Calculated properties

| formula | space group | system | functional | result | experiment |
|---|---|---|---|---|---|
| tetragonal perovskite potassium niobate | - | +1% (110) biaxial strain | DD-RSH-CAM | calculated smallest direct gap 4.744 eV | - |
| SnF3Br | Pmmn | - | HSE06+D3(BJ) | calculated smallest direct gap 3.505 eV | - |
| strontium orthostannate (Sr2SnO4) | Fddd | - | DD-r2SCANH | calculated smallest direct gap 5.392 eV; median energy of the optical transitions 11.92 eV | Sr2SnO4 (Cmce): optical gap = 4.6 eV (roughly, at an unstated temperature, by optical absorption) |
| Pb7S5Se2 | C2/m | - | r2SCAN | calculated smallest direct gap 0.680 eV | - |